Calculated properties

Crystal; Space group; Case; lab value; Functional; Volume [Å^3/atom]
YScAl2N4; Pmm2; Pmm2 order with 46% unlike pairs; -; SevenNet-0 (machine-learned potential); 11
γ-H2Mg; -; +1% biaxial strain in the (001) plane; unstrained H2Mg (P42/mnm): volume 10.27 Å³/atom (diffraction); vdW-DF-cx; 10
C5Si; P3m1, #156; -; -; DFT-r2SCAN; 7
GaN3ScY; Cm, #8; -1% biaxial strain in the (001) plane; -; DFT-PBEsol; 12
MgO6Zn5; Cm, #8; +1.2% uniaxial strain along [100]; -; rigid-ion Morse (force field); 12
O8SiZr3; R-3m, #166; -; -; DFT-PBEsol; 10
Cl3In; R-3c, #167; -; -; PET-OMat-S (machine-learned potential); 26
Pd4Se4Te6Ti; P3m1, #156; -; -; rev-vdW-DF2; 23
Hf2N2S; P-3m1, #164; -; -; DFT-PBE; 14
alpha-Fe; -; -; volume 11.64 Å³/atom (10 K, diffraction); AM05; 11
KLaHfTiO6; F-43m; -; -; LAK; 13
TaW5N6; Pm; -0.8% biaxial strain in the (001) plane; -; PET-OMat-S (machine-learned potential); 10
NaS2Yb; R-3m, #166; +2% uniaxial strain along [0001]; unstrained NaS2Yb (R-3m): volume 22.07 Å³/atom (diffraction); LAK; 22
OSSn; P213, #198; -; -; MACE-MPA-0 (machine-learned potential); 16
Mg4N4Re; P-43m, #215; +3% biaxial strain in the (001) plane; -; MACE-MPA-0 (machine-learned potential); 13
ordered HfSi0.5Ge0.5; C2/m, #12; -; -; DFT-PBEsol; 18
Br3CsCu; P63/mmc, #194; -; Br3CsCu (C2221): volume 30.98 Å³/atom (diffraction); MS2; 31
Al2CuIr; P63mc, #186; -; -; optB88-vdW; 15
ordered Zr0.2Ti0.8N; I4/m, #87; -; -; MACE-MPA-0 (machine-learned potential); 10
HfCo3Al2; P6/mmm; -; -; revPBE; 14
NbVW2; P2/m, #10; P2/m order with 75% unlike pairs; -; DFT-PBEsol; 16
Zr2Ti3N5; C2/m; -; -; SevenNet-l3i5 (machine-learned potential); 11
NbW2Mo2; Fmmm; -1% uniaxial strain along [100]; -; DFT-PBE; 16
gamma-Fe2SiO4; Fd-3m; -; volume 9.98 Å³/atom (296 K, diffraction); PET-OMat-S (machine-learned potential); 10
Al3Ga3NP5; Pmm2, #25; -; -; DFT (LDA); 18
14H-CSi; -; -1.5% biaxial strain in the (10-10) plane; unstrained CSi (P3m1): volume 10.35 Å³/atom (diffraction); MACE-MPA-0 (machine-learned potential); 10
VW2; Fmmm, #69; -1.6% biaxial strain in the (001) plane; -; RPBE; 15
GeSi3; Cm; -2% uniaxial strain along [001]; -; DFT-PBE; 23
ordered Sc0.625Al0.375N; P3m1, #156; -; -; DFT-PBE; 13
Cd2S3Zn; I-4m2, #119; -; -; Stillinger-Weber (force field); 23
Hf2N4NbTi; R3m, #160; +2% biaxial strain in the (0001) plane; -; DFT-PBEsol; 11
ordered Ba1.5Sr0.5Bi; Immm, #71; -0.75% biaxial strain in the (010) plane; -; PET-OMat-S (machine-learned potential); 45